DFT results

MgLiAs in F-43m | MACE-MPA-0 (machine-learned potential) | volume 20 Å³/atom
ZrK2F6 in C2/c | GGA-PBEsol (remark: doubtful) | volume 14 Å³/atom; vs experimental value: volume = 14.49 Å³/atom (295 K, diffraction)
Bi2Sb2Se3Te3 in C2/m | PET-MAD-S 1.6+D3(BJ) (machine-learned potential) | volume 31 Å³/atom
SnSi2 in I-4m2 | r²SCAN | volume 25 Å³/atom
Ag4SeSO8 in F222 | r²SCAN | volume 14 Å³/atom
Cs3Mg3Br7Cl2 in C2/m | r²SCAN | volume 32 Å³/atom
TiPbO3 in I4/mcm | LDA | volume 12 Å³/atom; vs experimental value: TiPbO3 (P4mm): volume = 12.66 Å³/atom (90 K, diffraction)
CdZn2Mg3Te6 in P31m | MACE-MPA-0 (machine-learned potential) | volume 33 Å³/atom
CrCuF4 in Cmmm | GGA-PBEsol | volume 12 Å³/atom
Al3InAsPSb2 in Cm | PBE+D3 | volume 27 Å³/atom
Al2SbAs in P-4m2 | rSCAN | volume 26 Å³/atom
wurtzite CdS | GGA-PBEsol | volume 25 Å³/atom; vs experimental value: volume = 25.12 Å³/atom (diffraction)
Ni2MnGe2 in Cmcm | PET-MAD-S 1.6 (machine-learned potential) (remark: doubtful: a label or description may not fit the structure that was computed) | volume 14 Å³/atom
Ga3ScZn2O8 in R-3m | r2SCAN+D3(BJ) | volume 11 Å³/atom
zinc-blende InSb in F-43m | PET-OMat-S (machine-learned potential) | volume 36 Å³/atom; vs experimental value: volume = 33.98 Å³/atom (diffraction)
LiNa3H8O4Cl4 in C2/m | SevenNet-0 (machine-learned potential) | volume 14 Å³/atom